First-principles data

tungsten diselenide, atomically thin sheet
functional: r²SCAN
lattice constant a: 3.316 Å
mean distance to the nearest neighbour: 2.536 Å
height between the outermost atoms: 3.325 Å

HfPd5 (F-43m), at 5 GPa
functional: GGA-PBE
lattice constant a: 7.271 Å
density: 12.28 g/cm³
mean distance to the nearest neighbour: 2.715 Å
shortest distance from Hf to its first shell of neighbours: 3.015 Å
longest distance from Hf to its first shell of neighbours: 3.148 Å
change in volume: -2.713 %

Dy₄Co₃Ge₁₂ (No. 25)
functional: GGA-PBE
lattice constant a: 4.084 Å
lattice constant b: 4.088 Å
lattice constant c: 21.44 Å

Cd₂ZnSe₃ (No. 119)
functional: GGA-PBE
lattice constant a: 4.259 Å
lattice constant c: 18.28 Å
density: 5.281 g/cm³
mean distance to the nearest neighbour: 2.593 Å
shortest distance from Cd to its first shell of neighbours: 2.670 Å
longest distance from Cd to its first shell of neighbours: 2.675 Å

ordered MoSe₀.₅Te₁.₅, atomically thin sheet, uniaxial strain of -0.5% in the sheet plane, transverse to the shortest primitive vector
functional: GGA-PBEsol
lattice constant a: 3.432 Å
lattice constant b: 5.901 Å
mean distance to the nearest neighbour: 2.608 Å
height between the outermost atoms: 3.681 Å
shortest distance from Se to its first shell of neighbours: 2.518 Å
longest distance from Se to its first shell of neighbours: 2.531 Å

6H-silicon carbide
functional: GGA-PBEsol
lattice constant a: 3.084 Å
lattice constant c: 15.13 Å
density: 3.204 g/cm³
mean distance to the nearest neighbour: 1.889 Å
shortest distance from C to its first shell of neighbours: 1.888 Å
longest distance from C to its first shell of neighbours: 1.897 Å
measured: a = 3.081, c = 15.117 Å (6H, 297 K, Debye-Scherrer), density = 3.2 g/cm³ (α (6H))

Ga4N2PAs (I-42m)
functional: r²SCAN
lattice constant a: 5.049 Å
lattice constant c: 10.03 Å
density: 5.362 g/cm³
mean distance to the nearest neighbour: 2.123 Å
shortest distance from N to its first shell of neighbours: 2.057 Å
longest distance from N to its first shell of neighbours: 2.057 Å

TiMo₃Se₄Te₄ (No. 156)
functional: PBE+D3(BJ)
lattice constant a: 3.408 Å
lattice constant c: 26.30 Å
density: 7.294 g/cm³
mean distance to the nearest neighbour: 2.612 Å
shortest distance from Se to its first shell of neighbours: 2.509 Å
longest distance from Se to its first shell of neighbours: 2.556 Å

Ir₂ZnB₂ (No. 139), -1.2% (001) biaxial strain
functional: GGA-PBE
lattice constant a: 2.953 Å
lattice constant c: 12.89 Å
density: 13.93 g/cm³
mean distance to the nearest neighbour: 2.229 Å
shortest distance from Ir to its first shell of neighbours: 2.151 Å
longest distance from Ir to its first shell of neighbours: 2.151 Å
measured: unstrained Ir2ZnB2 (I4/mmm): a = 2.963, c = 12.621 Å (diffraction)

GaAlO₃ (No. 8), uniaxial [001] strain of +1.6%
functional: GGA-PBEsol
lattice constant a: 11.96 Å
lattice constant b: 2.981 Å
lattice constant c: 5.812 Å
density: 4.787 g/cm³
mean distance to the nearest neighbour: 1.831 Å
shortest distance from Ga to its first shell of neighbours: 1.823 Å

TiIrBr₆ (No. 5)
functional: PBE+D3(BJ)
lattice constant a: 6.382 Å
lattice constant b: 10.74 Å
lattice constant c: 6.506 Å
density: 5.654 g/cm³
mean distance to the nearest neighbour: 2.514 Å

AlBP₂ (No. 187), 4.5 GPa
functional: PBE+D3(BJ)
lattice constant a: 3.238 Å
lattice constant c: 24.34 Å
density: 2.997 g/cm³
mean distance to the nearest neighbour: 2.090 Å
shortest distance from P to its first shell of neighbours: 1.870 Å
longest distance from P to its first shell of neighbours: 2.404 Å

CoCuAl₆ (No. 187), 2.5 GPa
functional: GGA-PBEsol
lattice constant a: 4.192 Å
lattice constant c: 7.449 Å
density: 4.166 g/cm³
mean distance to the nearest neighbour: 2.417 Å
mean distance from the Co site to its 5 nearest neighbours: 2.407 Å

Ge7C (P3m1), -1.6% biaxial strain in the (0001) plane
functional: r²SCAN
lattice constant a: 3.765 Å
lattice constant c: 12.75 Å
density: 5.524 g/cm³
mean distance to the nearest neighbour: 2.264 Å
shortest distance from C to its first shell of neighbours: 2.012 Å
longest distance from C to its first shell of neighbours: 2.248 Å

La₂Au₂GeIn (No. 156), uniaxial [11̄00] strain of +3%
functional: r²SCAN
lattice constant a: 4.726 Å
lattice constant c: 8.057 Å
density: 9.372 g/cm³
mean distance to the nearest neighbour: 2.875 Å
shortest distance from Au to its first shell of neighbours: 2.731 Å
longest distance from Au to its first shell of neighbours: 2.807 Å

ordered ZnSi₀.₅Ge₀.₅N₂ (No. 7), -2% (001) biaxial strain
functional: GGA-PBEsol
lattice constant a: 5.007 Å
lattice constant b: 5.235 Å
lattice constant c: 8.134 Å
density: 5.672 g/cm³
mean distance to the nearest neighbour: 1.820 Å
shortest distance from Zn to its first shell of neighbours: 2.004 Å

BeBr2 (Ibam)
functional: PBE+D3(BJ)
lattice constant a: 5.505 Å
lattice constant b: 10.42 Å
lattice constant c: 5.499 Å
density: 3.554 g/cm³
mean distance to the nearest neighbour: 2.189 Å
shortest distance from Be to its first shell of neighbours: 2.189 Å
measured: a = 5.569, b = 10.405, c = 5.543 Å (diffraction, on the paper's own axes), density = 3.465 g/cm³ (orthorhombic, 298 K)

Ag2CuAl2 (Immm), -0.5% biaxial strain in the (001) plane
functional: GGA-PBE
lattice constant a: 2.966 Å
lattice constant b: 3.905 Å
lattice constant c: 13.64 Å
density: 7.007 g/cm³
mean distance to the nearest neighbour: 2.678 Å
shortest distance from Al to its first shell of neighbours: 2.635 Å

ordered Zn₀.₅Cd₀.₅O (No. 123), 12 GPa
functional: GGA-PBEsol
lattice constant a: 3.137 Å
lattice constant c: 4.425 Å
density: 8.002 g/cm³
mean distance to the nearest neighbour: 2.212 Å
shortest distance from O to its first shell of neighbours: 2.212 Å
longest distance from O to its first shell of neighbours: 2.218 Å

AuCoAs (No. 189)
functional: GGA-PBEsol
lattice constant a: 7.263 Å
lattice constant c: 2.946 Å
density: 12.25 g/cm³
mean distance to the nearest neighbour: 2.511 Å
shortest distance from Co to its first shell of neighbours: 2.520 Å
longest distance from Co to its first shell of neighbours: 2.946 Å

Mg₂CdZn₃O₆ (No. 8), -0.5% (001) biaxial strain
functional: GGA-PBEsol
lattice constant a: 17.03 Å
lattice constant b: 3.256 Å
lattice constant c: 5.694 Å
density: 5.037 g/cm³
mean distance to the nearest neighbour: 1.977 Å
shortest distance from Cd to its first shell of neighbours: 2.142 Å

rhombohedral double perovskite Ba₂BiTaO₆
functional: GGA-PBEsol
lattice constant a: 6.088 Å
lattice constant c: 14.65 Å
density: 8.058 g/cm³
mean distance to the nearest neighbour: 2.174 Å

SrAl₂PbO₆ (No. 155), 12 GPa
functional: GGA-PBEsol
lattice constant a: 5.217 Å
lattice constant c: 12.73 Å
density: 7.385 g/cm³
mean distance to the nearest neighbour: 1.944 Å
mean distance from the Pb site to its 3 nearest neighbours: 2.146 Å

GeSi3O8 (Immm), +1.5% biaxial strain in the (001) plane
functional: GGA-PBEsol
lattice constant a: 5.547 Å
lattice constant b: 6.085 Å
lattice constant c: 6.016 Å
density: 4.659 g/cm³
mean distance to the nearest neighbour: 1.797 Å
shortest distance from Si to its first shell of neighbours: 1.784 Å

Ni₂PtCuAl₂ (No. 115)
functional: GGA-PBEsol
lattice constant a: 4.130 Å
lattice constant c: 5.278 Å
density: 7.931 g/cm³
mean distance to the nearest neighbour: 2.416 Å

Sc₅InN₆ (No. 12)
functional: GGA-PBEsol
lattice constant a: 16.48 Å
lattice constant b: 3.188 Å
lattice constant c: 5.508 Å
density: 5.151 g/cm³
mean distance to the nearest neighbour: 2.217 Å
β of the conventional cell: 109.3 °

Ta₂Nb₄AsP₅ (No. 8), uniaxial [001] strain of -0.5%
functional: GGA-PBE
lattice constant a: 11.97 Å
lattice constant b: 3.359 Å
lattice constant c: 10.08 Å
density: 8.227 g/cm³
mean distance to the nearest neighbour: 2.545 Å
shortest distance from P to its first shell of neighbours: 2.535 Å

Sn2AsI (R-3m), at 6 GPa
functional: LDA
lattice constant a: 4.075 Å
lattice constant c: 21.61 Å
density: 7.044 g/cm³
mean distance to the nearest neighbour: 2.875 Å
shortest distance from Sn to its first shell of neighbours: 2.775 Å
longest distance from Sn to its first shell of neighbours: 2.775 Å

Mg₂GeZnS₄ (No. 99)
functional: r²SCAN
lattice constant a: 3.694 Å
lattice constant c: 10.46 Å
density: 3.663 g/cm³
mean distance to the nearest neighbour: 2.549 Å
shortest distance from Ge to its first shell of neighbours: 2.542 Å
longest distance from Ge to its first shell of neighbours: 2.789 Å

ordered Al₀.₅Ga₀.₅ (No. 123)
functional: GGA-PBE
lattice constant a: 2.976 Å
lattice constant c: 3.963 Å
density: 4.574 g/cm³
mean distance to the nearest neighbour: 2.891 Å
shortest distance from Ga to its first shell of neighbours: 2.891 Å
longest distance from Ga to its first shell of neighbours: 2.976 Å

CsNaSe (P4/nmm)
functional: GGA-PBE
lattice constant a: 5.030 Å
lattice constant c: 8.228 Å
density: 3.747 g/cm³
mean distance to the nearest neighbour: 3.246 Å
measured: a = 4.99, c = 8.087 Å (diffraction)

K₂Au₄CdS₄ (No. 72)
functional: GGA-PBE
lattice constant a: 7.086 Å
lattice constant b: 10.90 Å
lattice constant c: 14.83 Å
density: 6.414 g/cm³
mean distance to the nearest neighbour: 2.537 Å
shortest distance from S to its first shell of neighbours: 2.327 Å
measured: a = 6.973, b = 10.568, c = 14.69 Å (diffraction, on the paper's own axes)